According to PBEsol, PdAl2 (Fm-3m, cubic) has a DOS within ~0.4 eV of EF of 0.404 states/eV per atom.
At the optB86b-vdW level, Pb2GeSiS8 (C2/m, monoclinic) shows a DOS within ~0.4 eV of EF of 0.401 states/eV per atom.
According to PBEsol, CaMgInZn2 (F222, orthorhombic) has a DOS within ~0.4 eV of EF of 0.469 states/eV per atom, a highest Γ-point phonon frequency of the simulation cell of 256.7 1/cm and a CaMg2Zn2–CaIn2Zn2 mixing energy (I4/mmm endmembers as reference) of -36.57 meV per atom.
At the HSE06 level, TiAl2 (P6_3/mmc, hexagonal) (remark: doubtful: the average over energy may be far from the value at the Fermi level itself, and can even change the other way) shows a DOS within ~0.4 eV of EF of 0.283 states/eV per atom.
According to LDA, Hf2SiPTe2 (P-4m2, tetragonal) has a DOS within ~0.4 eV of EF of 0.236 states/eV per atom.
According to r²SCAN, Fe6MnPdB4 (Amm2, orthorhombic) has a DOS within ~0.4 eV of EF of 0.483 states/eV per atom, a spin polarisation of the electronic states near the Fermi level of -38.53 %, a highest Γ-point phonon frequency of the simulation cell of 537.5 1/cm, a highest spin magnetic moment among all atomic sites of 2.767 μB and a Fe3MnB2–Fe3PdB2 mixing energy (Fmm2 endmembers as reference) of 0.535 meV per atom.
At the rVV10 level, ordered Sn2Te2.5S0.5 (C2/m, monoclinic) shows a DOS within ~0.4 eV of EF of 0.496 states/eV per atom, a Voigt–Reuss–Hill shear modulus of 12.90 GPa, a Young's modulus (Voigt–Reuss–Hill average) of 34.64 GPa, a highest Γ-point phonon frequency of the simulation cell of 157.0 1/cm and a Voigt-Reuss-Hill Poisson ratio ν_VRH of 0.342.
At the rev-vdW-DF2 level, Sr3Ca3Ag4Zn2 (C2/m, monoclinic) shows a DOS within ~0.4 eV of EF of 0.738 states/eV per atom.
In experiments on Mo (Im-3m), the plasma energy is 7.46 eV (Drude fit by eye to infrared optical constants). In experiments on Mo (Im-3m), the product of resistivity and mean free path is 6.2 10⁻¹⁶ Ω m² (film, 295 K, by Fuchs' model, Fuchs-Sondheimer fit of resistivity against thickness). According to PBEsol, Mo (Im-3m) has a DOS within ~0.4 eV of EF of 0.666 states/eV per atom, a direction-averaged Drude plasma frequency of 8.838 eV and an orientation-averaged ρλ product of 5.861 10⁻¹⁶ Ω m².
At the r²SCAN level, MnAg2AuS4 (I-42m, tetragonal) shows a DOS within ~0.4 eV of EF of 0.496 states/eV per atom, a spin polarisation of the electronic states near the Fermi level of 46.95 %, a highest Γ-point phonon frequency of the simulation cell of 357.2 1/cm and a highest spin magnetic moment among all atomic sites of 3.057 μB.
At the r²SCAN level, CrS2 (Pa-3) shows a DOS within ~0.4 eV of EF of 0.145 states/eV per atom, a spin polarisation of the electronic states near the Fermi level of 21.41 % and a highest spin magnetic moment among all atomic sites of 2.658 μB.
At the HSE06 level, Sc6AsP2S3 (C2/m) shows a DOS within ~0.4 eV of EF of 0.318 states/eV per atom, a highest Γ-point phonon frequency of the simulation cell of 355.9 1/cm and a Sc2AsS–Sc2PS mixing energy (R-3m endmembers as reference) of 1.726 meV per atom.
According to r²SCAN, CaMgRh2O2 (Fmmm) has a DOS within ~0.4 eV of EF of 0.581 states/eV per atom.
At the vdW-DF2 level, ordered FeSi0.5Ge0.5 (P4/mmm, tetragonal) shows a DOS within ~0.4 eV of EF of 0.554 states/eV per atom, a highest Γ-point phonon frequency of the simulation cell of 297.7 1/cm and a FeSi–FeGe mixing energy (Pm-3m endmembers as reference) of 47.81 meV per atom.
At the LDA level, ordered TiTe2.5S0.5 (Pm, monoclinic) shows a DOS within ~0.4 eV of EF of 0.348 states/eV per atom.
According to vdW-DF-cx, Mo3GaC2 (P6_3/mmc, hexagonal) (using the V3GaC2 cell parameters) has a DOS within ~0.4 eV of EF of 0.626 states/eV per atom.
At the BEEF-vdW level, Ba2SrCa7Mg2 (I4mm, tetragonal) shows a DOS within ~0.4 eV of EF of 1.265 states/eV per atom.
At the PBEsol+SOC level, Mn8B3C (P422) shows a DOS within ~0.4 eV of EF of 1.060 states/eV per atom.
At the r²SCAN level, Ag3Tl3TeSe5 (Cm, monoclinic) shows a DOS within ~0.4 eV of EF of 0.520 states/eV per atom, a highest Γ-point phonon frequency of the simulation cell of 142.2 1/cm and an AgTlSe2–AgTlTe2 mixing energy (R-3m endmembers as reference) of 4.007 meV per atom.
At the LDA (VWN) level, NbCrC2 (P4/mmm, tetragonal) shows a DOS within ~0.4 eV of EF of 0.680 states/eV per atom, a spin polarisation of the electronic states near the Fermi level of 38.12 % and a highest spin magnetic moment among all atomic sites of 1.645 μB.
According to BEEF-vdW, Zr3Ti3MnCo2Pd3 (Cmm2, orthorhombic) has a DOS within ~0.4 eV of EF of 0.984 states/eV per atom and a ZrTiCoPd–ZrTiMnPd mixing energy (P4mm endmembers as reference) of 7.655 meV per atom.
According to TASK, La3Y3Au4Zn2 (I4/mmm, tetragonal) has a DOS within ~0.4 eV of EF of 0.581 states/eV per atom.
According to PBEsol, SrCa3Zn6Ga2 (R3m, rhombohedral) has a DOS within ~0.4 eV of EF of 0.497 states/eV per atom, a Voigt–Reuss–Hill shear modulus of 34.17 GPa, a Young's modulus (Voigt–Reuss–Hill average) of 84.26 GPa, a c11 of 99.56 GPa, a c12 of 30.64 GPa and a c13 of 29.14 GPa.
At the LDA level, Al3N2Sb (P3m1, trigonal) (remark: doubtful) shows a DOS within ~0.4 eV of EF of 0.200 states/eV per atom.